Simulation summary

r²SCAN+D3(BJ)-ATM+SOC gives Y<sub>2</sub>Ag<sub>3</sub> in I4/mmm a calculated band gap of 0.00 eV.
In the lab, Cu2SiS3 (Cc) shows a band gap of 2.56 eV (powder). GLLB-SC gives monoclinic Cu<sub>2</sub>SiS<sub>3</sub> a calculated band gap of 2.84 eV.
r²SCAN predicts that Ag<sub>2</sub>InO<sub>4</sub> in I4<sub>1</sub>/a has a calculated band gap of 0.00 eV.
Experimentally, GeS (orthorhombic) has a band gap of 1.6 eV (indirect). HISS gives GeS in P21/m a calculated band gap of 1.31 eV.
PBEsol+DMFT predicts that LaCoAgSi<sub>2</sub> in F222 has a calculated band gap of 0.00 eV.
Experimentally, CuCrO2 (R-3m) has a band gap of 3.2 eV. HSE predicts that CuCrO<sub>2</sub> in Cmcm has a calculated band gap of 3.27 eV.
WC gives Ti<sub>2</sub>SiGe in P2/m a calculated band gap of 0.00 eV.
r²SCANh predicts that YGaAlN<sub>3</sub> in P6<sub>3</sub>mc has a calculated band gap of 3.10 eV.
HSE12 gives V<sub>10</sub>NiPt in P-1 a calculated band gap of 0.00 eV.
r²SCAN gives Be<sub>2</sub>Cu in Fd-3m a calculated band gap of 0.00 eV.
HSE gives ScTaIr2 in Pm, monoclinic a calculated band gap of 0.00 eV.
r²SCAN+rVV10 gives In<sub>2</sub>O in P6<sub>3</sub>mc a calculated band gap of 0.00 eV.
Measurements on unstrained GaAs (zincblende, F-43m) find a band gap of 1.43 eV. N12-SX predicts that zinc blende GaAs (sheared by +4.5% between the [001] and [110] axes) has a calculated band gap of 1.18 eV.
rVV10 gives La<sub>3</sub>Tl<sub>3</sub>Se<sub>2</sub>STe<sub>3</sub> in Cm a calculated band gap of 1.41 eV.
WC predicts that SrPbSe<sub>2</sub> in R-3m has a calculated band gap of 1.34 eV.
HSE gives La<sub>2</sub>S<sub>2</sub>Se in Immm a calculated band gap of 3.01 eV.
As measured, BaTa2O6 (orthorhombic) has a band gap of 4.1 eV. HSE predicts that BaTa<sub>2</sub>O<sub>6</sub> in P4/mmm has a calculated band gap of 3.67 eV.
M06-SX predicts that Ag5BiF8 in C2/m (on the lattice of Ag5InF8) has a calculated band gap of 3.59 eV.
PBEsol+SOC gives TaW<sub>3</sub>Ni<sub>2</sub> in Fmm2 a calculated band gap of 0.00 eV.
r²SCAN+rVV10 gives MoCu<sub>4</sub> in I4/m (with the lattice vectors of MoNi<sub>4</sub>) a calculated band gap of 0.00 eV.
LDA gives W<sub>2</sub>Mo<sub>2</sub>S<sub>7</sub>Se in P3m1 (under biaxial strain of +1.5% in the (0001) plane) a calculated band gap of 0.38 eV.
HSE predicts that La6Sb3Se2S in C2/m (+3% uniaxial strain along [010], other dimensions held) has a calculated band gap of 0.00 eV.
In experiments on unstrained Cu2ZnSnSe4 (kesterite), the band gap is 1.0 eV (direct). HSE predicts that Cu<sub>2</sub>ZnSnSe<sub>4</sub> in I-42m (under biaxial strain of +2% in the (110) plane) has a calculated band gap of 0.48 eV.
As measured, Y2O2S (P-3m1) has a band gap of 4.6 eV. sX-LDA gives Y<sub>2</sub>O<sub>2</sub>S in P6<sub>3</sub>/mmc a calculated band gap of 3.49 eV.